First-principles data

Calculations on Cd2HgSTe2 in Imm2 with GW (G₀W₀@HSE06) yield a calculated energy band gap of 1.0 eV.
With r2SCAN+D3(BJ), we obtain for Te4O4Se3S in Cm a calculated energy band gap of 1.6 eV.
Calculations on ordered HgSe0.75Te0.25 in R3m (ε_biax = +2.4% in the (11-20) plane) with hybrid DFT (HSE06) yield a calculated energy band gap of 0.0 eV.
Calculations on wolframite-type ScNbO4 in P2/c (-1% [001] uniaxial strain) with DFT (r2SCAN) yield a calculated energy band gap of 4.0 eV. As measured, unstrained ScNbO4 (monoclinic wolframite-type, P2/c) has a band gap of 4.8 eV (powder, UV-vis diffuse reflectance).
Calculations on Hf1 O2 in C2/m with DD-r2SCANH yield a calculated energy band gap of 7.5 eV. In experiments on Hf1 O2 (P21/c), the band gap is 5.9 eV.
Calculations on ZrMoSi in Pnma with OFR2 yield a calculated energy band gap of 0.0 eV.
With evGW0@r2SCAN, we obtain for ordered Sc0.25In0.5Al0.25N in R3m a calculated energy band gap of 2.7 eV.
With B1WC, we obtain for Ag1 F6 In1 Rb2 in Fm-3m a calculated energy band gap of 3.3 eV.
Calculations on chalcopyrite CuTlTe2 (constrained to the CuInTe2 lattice) with DFT (LDA) yield a calculated energy band gap of 0.0 eV. Experiment gives unstrained CuTlTe2 (phase not stated) a band gap of 0.9 eV.
Calculations on Al3 Ru2 in I4/mmm (+2% [100] uniaxial strain) with hybrid DFT (HSE06) yield a calculated energy band gap of 0.0 eV.
With HISS, we obtain for Ba2 H2 Se1 in I4/mmm (ε_biax = +1% in the (100) plane) a calculated energy band gap of 3.2 eV.
With hybrid DFT (HSE06), we obtain for Ta4InGeN2 in P-6m2 a calculated energy band gap of 0.0 eV.